First-principles data

HSE06 run on Cu2HfP2 [P-3m1], at 4 GPa finished: theoretical band gap = 0.00 eV
r²SCAN0 run on MgZnO2 [R3m], +2.4% biaxial strain in the (10-10) plane finished: theoretical band gap = 4.27 eV [observed: MgZnO2 (alloy, P63mc): band gap 4.5 eV (film)]
r²SCAN+D3(BJ) run on 1T-HfSe2 [P-3m1] finished: theoretical band gap = 0.82 eV [observed: band gap 1.13 eV]
DD-RSH-CAM run on Cs2SeF2Cl4 [I4/mmm] finished: theoretical band gap = 4.88 eV
vdW-DF-C09 run on HfMo2Si6 [C222] finished: theoretical band gap = 0.00 eV
HSE06 run on Zn2GeSiN4 [Pm] finished: theoretical band gap = 1.98 eV
HSE06 run on VNiSi [Imma] finished: theoretical band gap = 0.00 eV
AM05 run on CrB-type YGe, under uniaxial strain of -3.6% in the [100] direction finished: theoretical band gap = 0.00 eV [observed: unstrained YGe (Cmcm): band gap 0 eV (metallic, no gap)]
HSE06 run on Li2TlPO4 [I-42m], under uniaxial strain of -1.5% in the [100] direction finished: theoretical band gap = 4.45 eV
LDA run on ordered Mg0.25Hg0.75S [P3m1] (remark: doubtful: the gap is so narrow that the bands may be crossed or inverted) finished: theoretical band gap = 0.02 eV
LDA run on Li2Sr2PBi [P-6m2] finished: theoretical band gap = 0.78 eV
HSEsol run on antiperovskite Lu3AlC [Pm-3m] finished: theoretical band gap = 0.00 eV
HSE06 run on In5PAs3Sb [R3m] finished: theoretical band gap = 0.00 eV
HSE06 run on ordered MgS0.5Te0.5 [I-42d] finished: theoretical band gap = 3.34 eV
LDA run on MgPbHg2S4 [Cm], on the lattice of MgCdHg2S4 finished: theoretical band gap = 0.36 eV
r²SCAN+D3(BJ)-ATM run on Nb3CuAg [I4mm] finished: theoretical band gap = 0.00 eV